crystal; space group; system; method; remark; result; measured
Hf2ZrSiO8; Amm2; -; mBJ; doubtful; direction-averaged hole mass mh (harmonic mean) 5.069 m_e; -
orthorhombic Ba2In2O5; -; -; HSE06@PBE; -; calculated band gap 2.26 eV; optical gap 2.94 eV (at an unstated temperature, by diffuse reflectance spectroscopy, on a polycrystal)
Pb2SSe; R-3m; -; WC; doubtful: the gap is so narrow that the bands may be crossed or inverted; calculated minimum vertical band gap 0.073 eV; PbS0.5Se0.5 (alloy, Fm-3m): band gap 0.33 eV (300 K)
MoReS4; P-6m2; P = 0.5 GPa; rev-vdW-DF2; -; cell volume per atom 17.4 A^3/atom; -
hcp Hf; P63/mmc; -; PET-MAD-S 1.6 (machine-learned potential); without LO-TO splitting; highest-frequency Γ mode without LO–TO splitting 110 cm^-1; -
CuPb4Se4S4; R3m; -; PBE; -; formation enthalpy -0.08 eV/atom; -
Hf3ZrSe8; P-4m2; -; PBE; doubtful: the gap is so narrow that the bands may be inverted; direction-averaged hole mass mh (harmonic mean) 0.268 m_e; -
half-Heusler HfPtSn; -; -; PBE; -; cell volume per atom 21.7 A^3/atom; volume 20.94 Å³/atom (diffraction)
HfGe2TaO8; C222; -; PBE; -; cell volume per atom 12.9 A^3/atom; -
HfSnTe2Se2; -; sheet; revPBE; doubtful; WF 5.44 eV; -
Ge8SSe7; Cm; -1.5% strain applied along the [010] axis; LDA; doubtful; direction-averaged hole mass mh (harmonic mean) 0.397 m_e; -
Fe5CdO8; F-43m; P = 6 GPa; PBE; -; "lattice parameter along the a axis 8.525 Å; mass per unit volume 5.572 g cm⁻³; mean NN distance 1.977 Å; distance from cadmium to the closest atom in its first coordination shell 2.089 Å; longest Cd–neighbour distance in the first coordination sphere 2.089 Å; volume change -3.500 %"; -
Rh2CoNiAl4; P4/mmm; -; PBEsol; -; magnetization M 0.02 μ_B/atom; -
MgZnCl4; P-4m2; +2% uniaxial deformation along [110], cell otherwise fixed; r2SCAN+D3(BJ); -; "strain energy Es 0.646 meV atom⁻¹; applied uniaxial stress (σ > 0 for tension) 0.696 GPa"; -
Pb3SnS4; P4/mmm; -; LDA; -; cell volume per atom 24.1 A^3/atom; -
InGaAs2; P3m1; -; LDA; -; lowest zone-center optical phonon frequency (negative if imaginary) 46.01 cm^-1; -
ZnAuAlO4; R3m; -; LDA; -; density of states N(E) averaged over approximately EF ± 0.2 eV 0.319 states/eV per atom; -
GaAl2B3N6; P3m1; under +3% shear between [11-20] and [1-100]; PBEsol; -; effective mass of electrons 0.59 m_e; -
Mg3PdNi8; P-4m2; -; EAM (force field); -; single-crystal elastic constant C44 54.34 GPa; -
Ba3HfTi2O9; Pmm2; -; PBE; -; effective mass of electrons 0.82 m_e; -
1T-RhTe2; P-3m1; -; PET-OMat-S (machine-learned potential); -; cell volume per atom 24.7 A^3/atom; RhTe2 (Pa-3): volume 22.27 Å³/atom (diffraction)
GeSiCSn; Cm; -; LDA; -; density of states N(E) averaged over approximately EF ± 0.2 eV 0.309 states/eV per atom; -
Cu2O; Pn-3m; -; rigid-ion Morse (force field); -; cell volume per atom 13.0 A^3/atom; volume 12.96 Å³/atom (diffraction)
α-Ta2C; P-3m1; -; PET-MAD-S 1.6 (machine-learned potential); -; cell volume per atom 13.8 A^3/atom; volume 13.77 Å³/atom (293 K, diffraction)